Calculated properties

| compound | space group | system | method | theoretical bandgap [eV] | lab value |
|---|---|---|---|---|---|
| TiMo2Si2C5 | R3m, rhombohedral | +3% uniaxial strain along [1-100] | DFT (PBE) | 0.00 | - |
| Li3Na | Fm-3m, cubic | - | DFT (PBEsol) | 0.00 | - |
| Sn2Ge2SSe3 | Pm | - | GW (G0W0 from PBE) | 0.85 | - |
| RuBi2 | Pnnm | - | DFT (PBEsol) | 0.00 | - |
| YBa2Cu3O7 | Pmmm | -0.5% biaxial strain in the (001) plane | r²SCAN+D3(BJ) | 0.00 | - |
| Cd4SSe3 | Cm | - | DFT (PBE) | 0.75 | - |
| GeSi3O8 | Fmm2, orthorhombic | at 12 GPa | HSE06@PBE | 6.86 | - |
| In2MnFeO6 | R3, rhombohedral | on the lattice of Bi2MnFeO6 | DFT (PBE) | 0.00 | - |
| NbAs2 | Pa-3, cubic | - | HSE06 hybrid DFT | 0.00 | NbAs2 (C2/m): band gap 0 eV (a metal, no gap) |
| B3AsSb2 | P3m1, trigonal | - | HSE06@PBE | 1.15 | - |
| GaAlN2 | P3m1, trigonal | +3.6% biaxial strain in the (0001) plane | PBE+D4 | 1.95 | - |
| Cs2ZnS2 | Ibam, orthorhombic | +4.5% biaxial strain in the (001) plane | PBE+D3(BJ) | 2.50 | - |